Computed values

formula, space group, experiment, method, remark, ΔH_f [eV per atom]
Mg3Lu2ScN3O3, C2/m, -, r2SCAN, -, -2.42
ordered PbS0.2Te0.8, "C2/m, #12", -, BEEF-vdW, doubtful: it includes the strain energy of another functional's geometry, -0.44
Rh2Pt, P-3m1, -, r²SCAN+SOC, -, -0.01
Zr6CuAs2, "P-62m, #189", -, HSE06, doubtful: it includes the strain energy of another functional's geometry, -0.74
Ti15In6Bi2As, "Fmmm, #69", -, r2SCAN, -, -0.27
γ-TaNO, -, -, MACE-MPA-0 (machine-learned potential), -, -2.04
Ti2C, P-3m1, -, r²SCAN+rVV10, -, -0.75
Au4Pd3, Immm, -, PBEsol, -, -0.09
Na2MgZrSe4, "P2/m, #10", -, WC, doubtful: it includes the strain energy of another functional's geometry, -1.30
Cs2NaLaBr5Cl, "I4mm, #107", -, SevenNet-l3i5+D3(BJ) (machine-learned potential), -, -2.13
1T'-MoTe2, -, "formation enthalpy -84 kJ/mol (powder, 298.15 K, quoted from O'Hare and Hope)", PET-MAD-S 1.6 (machine-learned potential), doubtful: it includes the strain energy of another functional's geometry, -0.29
ScO2, "C2/m, #12", -, PBEsol, -, -2.99